DFT results

Crystal & Symmetry & System & Functional & Remark & Result & observed \\
\hline
adsorbed Mo(CO)6 on bare Co(0001) & - & coverage 1.19 per nm², intact & rev-vdW-DF2 & at best metastable, as a reacted form is lower in r2SCAN+rVV10 & length of the shortest adsorbate-to-surface Mo-Co bond 2.61 Å & - \\
an extra Ga atom in amorphous AlN & - & Fermi level at mid-gap & HSE06 on r2SCAN geometries & not checked against measurements; a learned potential made the glass & stable charge state q 1 e & - \\
non-crystalline Ga-Zn oxide of metal composition Ga:Zn = 5:1 & - & Ga atom (bonded to 4 O; 3.39 Å from the defect) at an O vacancy holding two H (charge 0; as two H on metals; the missing O was bonded to 3 Ga; nearest metals Ga at 1.6 Å, Ga at 2.0 Å, Ga at 2.1 Å, Ga at 3.5 Å and Ga at 3.5 Å) & HSE06 on r2SCAN geometries & such values missed their lab check; a learned potential made the glass & ⁷¹Ga C_Q 23.5 MHz & - \\
Sc-doped wurtzite GaN with Sc on 33.3% of cation sites & - & (0001) film, +3% biaxial strain, one Ga$_{32}$Sc$_{16}$N$_{48}$ SQS, single-domain & DFT-LDA & not checked against measurements & e$_{33}$ 3.03 C m⁻²; e$_{31}$ -0.46 C m⁻²; e$_{15}$ -0.13 C m⁻²; effective piezoelectric stress coefficient e$_{31}$,f of a clamped film -2.59 C m⁻² & - \\
Al$_{5}$Mo & R$\bar{3}$c, #167 & point defect Mo$_\text{Al}$, multiplicity-12 lattice site with local symmetry 3. & RPBE + dilute-defect thermodynamics & not checked against measurements & effective defect formation energy E$_{f}$,eff from the local Arrhenius slope of concentration at 300 °C, stoichiometric compound 2.21 eV; apparent activation energy of defect formation at 300 °C for a 0.2 at.% Al excess 2.99 eV; apparent activation energy of defect formation at 300 °C for a 0.2 at.% Mo excess 0.00 eV & - \\
zincblende Zn$_{0.67}$Mg$_{0.33}$O with 8.33% Y and 4.17% charge-compensating vacancies on the cation sublattice & - & zero external stress, random alloy modelled by one Zn$_{26}$Mg$_{16}$Y$_{4}$O$_{48}$ SQS & HSE06 on r2SCAN+rVV10 geometries & not checked against measurements & VBM relative to wurtzite, aligned at the anions 0.06 eV; CBM relative to wurtzite CBM (aligned at the anions) -0.04 eV & - \\
Ru(cyclo[C(CH2CH3)CCHCHCH]) adsorbed on Ru(10-15) & - & - & r2SCAN+rVV10//rev-vdW-DF2 & the same calculation in rev-vdW-DF2 missed its lab check & energy of formation from Ru(s), CH$_{4}$(g) and H$_{2}$(g) 5.69 eV & - \\
RuO$_{2}$F⁻ + O dissociation channel of isolated RuO$_{3}$F⁻ & - & - & ωB97M-V//ωB97X-D3(BJ) & not checked against measurements; unsure, as CCSD(T) disagrees & dissociation energy at 0 K 3.36 eV & - \\
Ge–Sn bond cleavage in GeF$_{3}$-SnH$_{3}$ (a cluster model of GeSn) by OH⁻ in aqueous solution & - & associative pathway, 3 additional explicit waters, etchant concentration 1 mol/L & ωB97M-V/C-PCM//B3LYP-D4 & this method missed its lab check; no saddle was found, so a constrained structure stands in for it & ΔG‡(TS1) vs. separated reactants (Ge–O formation + H transfer, 25 °C) 46.6 kJ/mol & - \\
CrB-type SiY & Cmcm, #63 & - & DFT (PBEsol) & - & unit-cell edge length a 4.2325 Å; b 10.4592 Å; lattice parameter c 3.8065 Å & a = 4.251, b = 10.526, c = 3.826 Å (on the paper's own axes) \\
elementary step MoF$_{2}$* → MoF* + F* on I-covered Mo(110) with 6.2 preadsorbed I atoms per nm² & - & 1.12 nm² surface supercell & harmonic transition-state theory on rev-vdW-DF2 & this method missed its lab check on clean surfaces' barriers; the saddle has no imaginary mode on a rigid slab & log10 of the forward rate constant in s⁻¹ at 200 °C 7.7; log10 of the forward rate constant in s⁻¹ at 300 °C 8.6; log10 of the forward rate constant in s⁻¹ at 400 °C 9.3; log10 of the site-normalized backward rate constant in s⁻¹ at unit coverages, 300 °C 7.1 & - \\
a (111) superlattice of perovskite SrTiO3 and SrHfO3 & - & 1 and 3 cation planes in turn, stress-free, space group P21/c, pseudocubic axes a ≤ b ≤ c, single domain at 0 K and fixed strain & DFT-LDA & not checked against measurements; omits the quantum motion that keeps real SrTiO3 non-polar & lowest principal static dielectric constant 34.9; intermediate principal static dielectric constant 41.1; highest principal value of the static permittivity tensor 43.5 & - \\
amorphous indium gallium zinc oxide with an atomic ratio of In:Ga:Zn = 10:1:1 & - & O atom (bonded to 3 In; 2.99 Å from the defect) at an O vacancy (charge +2; the missing O was bonded to 3 In; nearest metals In at 1.7 Å, In at 2.3 Å, In at 2.4 Å, In at 3.1 Å and In at 3.3 Å) & r2SCAN meta-GGA & such values missed their lab check; a learned potential made the glass; includes a lasting rearrangement of the glass & NQCC C_Q for ¹⁷O 3.67 MHz; electric field gradient asymmetry parameter 0.88 & - \\
bare W(110) slab & - & MoCl5 adsorbed on a full inhibitor layer of 1,2,4-triazole (bound by triazole → C2H3N3*; 2.7 per nm²), 1.48 nm² surface unit cell & rev-vdW-DF2//r2SCAN+rVV10 & not checked against measurements; the inhibitors move aside, over an unknown barrier & ΔE$_{ads}$ for the molecularly adsorbed state (negative = stable) -2.25 eV & - \\
gaseous Ti(OtBu)3⁺ & - & singlet, cation of: tris(tert-butoxo)titanium & ωB97X-D3(BJ) & - & Hirshfeld charge on Ti 0.88 e; Hirshfeld charge on each tert-butoxo ligand 0.04 e & - \\
e + MoO$_{2}$ClBr → O + MoOClBr+ + 2e (dissociative ionization, gas phase) & - & - & CCSD(T)//ωB97X-D3(BJ) & not checked against measurements; some of this molecule's thresholds have a large triples correction & E$_{th}$ (thermochemical, 0 K) 15.23 eV & - \\